Calculated properties

Within rev-vdW-DF2, Sn2Zr2SSe7 (space group No. 156) (in the unit cell of Sn2Pt2SSe7) is found to have a computed bandgap energy of 0.0 eV.
Within RPBE, Ca2TiSiO6 (space group No. 123) (under uniaxial strain of +1% in the [110] direction, other dimensions fixed) is found to have a computed bandgap energy of 1.8 eV.
CdZnSe2 (space group No. 186) was studied in DFT-PBE, where its computed bandgap energy equals 0.6 eV. When CdZnSe2 (alloy, F-43m) is measured, the band gap is 2.1 eV (experimental value quoted from Adachi's 2009 compilation).
perovskite-type rubidium niobate (space group No. 38) ((001) biaxial strain, ε = -4.5%) was studied in GW (G0W0@PBE), where its computed bandgap energy equals 3.7 eV.
Within DFT-PBE, Y4HfZrO10 (space group Amm2) (+1.5% biaxial strain in the (100) plane) is found to have a computed bandgap energy of 4.2 eV.
Within HSE06@PBE, Al2PAs (space group R3m) (at 1 GPa) is found to have a computed bandgap energy of 2.1 eV.
Within rSCAN, GaBP2 (space group P3m1) (+1% biaxial strain in the (0001) plane) is found to have a computed bandgap energy of 0.6 eV.
Within DFT (LDA), VWSi4 (space group Cmmm) (-1% uniaxial strain along [100]) is found to have a computed bandgap energy of 0.0 eV.
barium stannate (space group No. 221) (at 8 GPa) was studied in GW (G0W0@PBE), where its computed bandgap energy equals 2.9 eV. Measurements on BaSnO3 (Pm-3m) at ambient pressure find a band gap of 3.15 eV (powder, diffuse reflectance).
Within DFT (LDA), Cs2Ni3P2I2 (space group No. 42) (at 1 GPa) is found to have a computed bandgap energy of 1.0 eV.
Hf2Zr2N3 (space group R3m) (+1.6% biaxial strain in the (0001) plane) was studied in DFT-PBE, where its computed bandgap energy equals 0.0 eV.
Within HSE06@PBE, GaAl3N4 (space group Pm) (+0.75% biaxial strain in the (001) plane) is found to have a computed bandgap energy of 4.8 eV. When Al0.75Ga0.25N (alloy, wurtzite, P63mc) is measured, the band gap is 5.25 eV (film, 300 K, deep-UV photoluminescence).